Calculations on Sr5FeCr4O14 in P-3m1, #164 with r²SCAN yield a total magnetic moment per atom of 0.1 μ_B/atom.
Calculations on Co3NiGe2 in Pm, #6 (+3% [100]/[010] shear strain) with vdW-DF-cx yield a total magnetic moment per atom of 0.2 μ_B/atom.
With r²SCAN, we obtain for InGaV2O8 in P-3m1, #164 a total magnetic moment per atom of 0.0 μ_B/atom.
With PBE, we obtain for Pb2Ir2O5 in P4/mmm a total magnetic moment per atom of 0.2 μ_B/atom.
Calculations on a sheet of CoNiBr4 with LDA yield a total magnetic moment per atom of 0.8 μ_B/atom.
With PBE+U, we obtain for Na2Mn3TaO8 in P63mc a total magnetic moment per atom of 0.9 μ_B/atom.
Calculations on iron platinum in Pm-3m, #221 with PW91 (remark: not the ground state) yield a total magnetic moment per atom of 1.7 μ_B/atom. Measurements on FePt (P4/mmm) find a net moment of 1.7 μB/atom.
Calculations on Eu3Sb2As2 in Fdd2 with PBE+U yield a total magnetic moment per atom of 3.0 μ_B/atom.
Calculations on RbKCo2F8 in Pmmn, #59 with r²SCAN yield a total magnetic moment per atom of 0.0 μ_B/atom.
With r²SCAN, we obtain for HfTiV2S8 in Cmm2, #35 a total magnetic moment per atom of 0.2 μ_B/atom.
With PBE+U, we obtain for NaMn6TlO12 in P2, #3 a total magnetic moment per atom of 1.0 μ_B/atom.
Calculations on FeIr in R-3m, #166 (+3% biaxial strain parallel to (0001)) with PBE yield a total magnetic moment per atom of 0.0 μ_B/atom.